Simulation summary

hybrid DFT (HSE06) predicts that a neutral I vacancy (V_I) in K2TeBr4I2 (C2/m) (36-atom supercell) has a calculated widest gap near the Fermi level of 1.403 eV, a calculated gap between filled and empty levels of 1.403 eV, a net spin moment of the cell of 1 μB and a largest spin moment on one atom of 0.413 μB. Measurements on undoped CuAlTe2 (I-42d) find a band gap of 2.06 eV. DFT (PBEsol) predicts that a substitutional Ni impurity at the Al site (Ni_Al) in chalcopyrite copper aluminum ditelluride (x_Ni = 25%) has a calculated widest gap near the Fermi level of 0.815 eV and a calculated gap between filled and empty levels of 0.000 eV. r2SCAN+D3(BJ)-ATM gives a substitutional Ti impurity at the vanadium site (Ti_V) in gallium vanadate (GaVO4) (Cmcm) (1/6 substitution) a calculated widest gap near the Fermi level of 3.317 eV and a calculated gap between filled and empty levels of 0.000 eV. DFT (PBEsol) gives S substituting for O in Cs3TeO4F (P-43m) (1 in 16) a calculated widest gap near the Fermi level of 2.821 eV and a calculated gap between filled and empty levels of 2.821 eV. hybrid DFT (HSE06) predicts that ordered Sn1.5Ge0.5SiN4 (R3m) has a calculated widest gap near the Fermi level of 2.412 eV and a calculated gap between filled and empty levels of 2.412 eV. DD-r2SCANH predicts that a neutral Se vacancy (site 1 of 2) in CdZnSeTe (I212121) (32-atom cell) has a calculated widest gap near the Fermi level of 1.783 eV and a calculated gap between filled and empty levels of 1.783 eV. HSE12 predicts that a substitutional Ta impurity at the Nb site (Ta_Nb) in a sheet of NbSn3S8 (1/4 substitution) has a calculated widest gap near the Fermi level of 0.691 eV. DFT (PBEsol) gives a substitutional Sr impurity at the Ca site (Sr_Ca) in CaYCuSTe2 (Cmcm) (1/6 substitution) a calculated widest gap near the Fermi level of 0.339 eV and a calculated gap between filled and empty levels of 0.339 eV. hybrid DFT (HSE06) predicts that ordered Mg0.4Cd0.6S0.2Se0.8 (Cm) has a calculated widest gap near the Fermi level of 2.035 eV and a calculated gap between filled and empty levels of 2.035 eV. Experimentally, undoped Na2In2GeSe6 (monoclinic, Cc) has a band gap of 2.47 eV. hybrid DFT (HSE06) gives a substitutional Al impurity at the Ge site (Al_Ge) in Na2In2GeSe6 (Cc) (1/4 substitution) a calculated widest gap near the Fermi level of 1.571 eV, a calculated gap between filled and empty levels of 0.777 eV, a net spin moment of the cell of 1 μB and a largest spin moment on one atom of 0.270 μB. Experiment gives Bi2Se2Te (alloy, R-3m) a band gap of 0.25 eV (ARPES at 10-80 K). sX-LDA gives skippenite (Bi2Se2Te) (R-3m) a calculated widest gap near the Fermi level of 0.958 eV and a calculated gap between filled and empty levels of 0.958 eV. hybrid DFT (HSE06) predicts that a substitutional I impurity at the S site (I_S) (site 3 of 4) in RbNbS3 (Cm) (1/18 substitution) has a calculated widest gap near the Fermi level of 0.908 eV and a calculated gap between filled and empty levels of 0.000 eV.